| formula | symmetry | theory | magnetic moment [μB/atom] | measured |
|---|---|---|---|---|
| CuMnScSe3 | P21/m | DFT-r2SCAN | 0.00 | - |
| Pb3IrO7 | Cmcm | DFT-r2SCAN | 0.00 | - |
| Ca-La-Y compound Ca<sub>3</sub>La<sub>2</sub>Y<sub>2</sub> | Cmmm, orthorhombic | DFT-r2SCAN | 0.04 | - |
| CsMnZrS3 | Cmcm | r²SCAN+rVV10 | 0.67 | - |
| Tl4Y3US8 | R-3m, #166 | r²SCAN+rVV10 | 0.00 | - |
| rubidium manganese iodide Rb<sub>3</sub>Mn<sub>2</sub>I<sub>8</sub> | R-3m, rhombohedral | r²SCAN+U+rVV10 | 0.69 | - |
| niobium oxide Nb<sub>3</sub>O<sub>5</sub> | Cc, monoclinic | DFT-r2SCAN | 0.00 | - |
| lithium manganese iron oxide LiMnFeO<sub>4</sub> | Imma, orthorhombic | r²SCAN+U | 0.29 | - |
| europium tantalum oxide EuTa<sub>2</sub>O<sub>6</sub> | P4/mmm, tetragonal | DFT-r2SCAN | 0.00 | - |
| LiNpICl<sub>4</sub> | C2/m, monoclinic | r²SCAN+U | 0.00 | - |
| magnesium iron iridium oxide MgFeIrO<sub>6</sub> | P-31c, trigonal | r²SCAN+U | 0.34 | - |
| MgFeGa | P4/nmm | DFT-r2SCAN | 0.74 | - |
| Na2SrLaF8 | I-4m2 | DFT-r2SCAN | 0.08 | - |
| Y12Co6Au | Im-3 | DFT-r2SCAN | 0.04 | - |
| OsF5 | P21/c | r²SCAN+rVV10 | 0.00 | - |
| strontium iron titanium oxide Sr<sub>5</sub>FeTi<sub>4</sub>O<sub>15</sub> | C2/m, monoclinic | r²SCAN+U | 0.00 | - |
| scandium iron germanide Sc<sub>3</sub>FeGe<sub>3</sub> | C2/m, monoclinic | DFT-r2SCAN | 0.00 | - |
| cobalt scandium oxide CoSc<sub>2</sub>O<sub>4</sub> | Fd-3m, cubic | r²SCAN+U | 0.00 | - |
| Ca-Ni-Ga compound Ca<sub>4</sub>NiGa | C2/c, monoclinic | DFT-r2SCAN | 0.05 | - |
| Cr-Fe-Co-Ni compound CrFeCoNi | Pm, monoclinic | DFT-r2SCAN | 0.34 | Fe0.25Co0.25Ni0.25Cr0.25 (alloy, Fm-3m): saturation moment per atom = 0.24 μB (5 K, SQUID magnetometry) |
| chromium vanadium selenide CrVSe<sub>4</sub> | P-6m2, hexagonal | r²SCAN+rVV10 | 0.17 | - |
| rubidium lanthanum cerium oxide Rb<sub>3</sub>La<sub>2</sub>CeO<sub>6</sub> | C2/m, monoclinic | r²SCAN+U | 0.08 | - |
| Fe-Zn-Al compound Fe<sub>5</sub>Zn<sub>2</sub>Al | I4/mmm, tetragonal | DFT-r2SCAN | 1.58 | - |
| sodium manganese neptunium sulfide Na<sub>2</sub>MnNpS<sub>4</sub> | P2/m, monoclinic | DFT-r2SCAN | 0.00 | - |